Calculated properties

MgMnO₃ in R-3, rhombohedral
functional: HSE06
theoretical band gap: 4.29 eV

NaLiMg₄GaAlTe₈ in P-42m, tetragonal
functional: HSE06
theoretical band gap: 2.82 eV

RbLaSi₂Te₂O₁₂ in C2, monoclinic
functional: HSE06
theoretical band gap: 4.50 eV

HgCd3O4 in I-42m
functional: r2SCAN
theoretical band gap: 0.00 eV

CdIn₂SnN₄ in I-4, tetragonal
functional: HSE06
theoretical band gap: 0.48 eV

BaB₂S in P4/nmm, tetragonal
functional: HSE06
theoretical band gap: 0.92 eV

NaSrGaTeO₆ in I-4, tetragonal
functional: HSE06
theoretical band gap: 2.63 eV

boron monoselenide in C2/m, monoclinic
functional: r2SCAN+rVV10
theoretical band gap: 2.37 eV

Rb₈PtTe₃ in Pm-3m, cubic
functional: HSE06+D3
theoretical band gap: 3.00 eV

Ca₂FeCr₂TiO₈ in Pmn2₁, orthorhombic
functional: r2SCAN
theoretical band gap: 0.00 eV

MgPtAu₄Sc₂O₈ in C2/m, monoclinic
functional: HSE06
theoretical band gap: 1.78 eV

KLi₂VSi₄O₁₂ in C2, monoclinic
functional: HSE06
theoretical band gap: 4.71 eV

ordered ZnSe₀.₅S₀.₅ in P-4m2, tetragonal
functional: HSE06
theoretical band gap: 2.68 eV

TiSi₇C₈ in F-43m, cubic
functional: HSE06
theoretical band gap: 2.74 eV

Hg3Cd5P16 in P1
functional: r2SCAN+rVV10
theoretical band gap: 0.59 eV

Nd₆O₇Se₂ in P-3m1, trigonal
functional: HSE06
remark: 4f levels left out
theoretical band gap: 3.11 eV

TiGeO₄ in Cmcm, orthorhombic
functional: HSE06
theoretical band gap: 3.24 eV

SrLaCuS₃ in Pnma, orthorhombic
functional: HSE06
theoretical band gap: 2.39 eV
observed: SrLaCuS3 (alloy, Pnma): band gap = 1.86 eV (diffuse reflectance)

Li₂Mo₃Te₄ in R3, rhombohedral
functional: HSE06
theoretical band gap: 1.54 eV

ordered Sn₀.₅Ge₀.₅O₂ in I4₁md, tetragonal
functional: HSE06
theoretical band gap: 3.06 eV

Sc₁₇SnSe₁₈S₁₈ in P1, triclinic
functional: HSE06
theoretical band gap: 0.82 eV

Pb₂ThHfS₆ in P2₁/c, monoclinic
functional: r2SCANh
theoretical band gap: 2.51 eV

Sc₃SbS₃ in I4₁32, cubic
functional: HSE06
theoretical band gap: 0.51 eV

Sm₃Hf(HO₂)(SeO₄)₄(OH)₄·3H₂O in P1, triclinic
functional: HSE06
remark: 4f levels left out
theoretical band gap: 4.81 eV

BiMg₂ScO₆ in R3, rhombohedral
functional: HSE06
theoretical band gap: 3.56 eV

Ga3RhO6 in C2/m
functional: HSE06
theoretical band gap: 3.22 eV

K2H6C3(HCO3)2 in C2/c
functional: r2SCAN+rVV10
theoretical band gap: 5.61 eV

Pd₃In₂P in Cmcm, orthorhombic
functional: r2SCAN
theoretical band gap: 0.00 eV

arsenic(V) sulfide in Fdd2, orthorhombic
functional: r2SCAN+rVV10
theoretical band gap: 2.29 eV
observed: As2S5 (amorphous): optical gap = 2.2 eV (optical absorption edge)

LiSiB in P63mc
functional: r2SCAN
theoretical band gap: 0.95 eV

ordered Mg₀.₅Zn₀.₅Se in P-4m2, tetragonal
functional: r2SCAN
theoretical band gap: 2.43 eV

LaNi₂P₂ in I4/mmm, tetragonal
functional: r2SCAN
theoretical band gap: 0.00 eV
observed: band gap = 0 eV (a metal, no gap)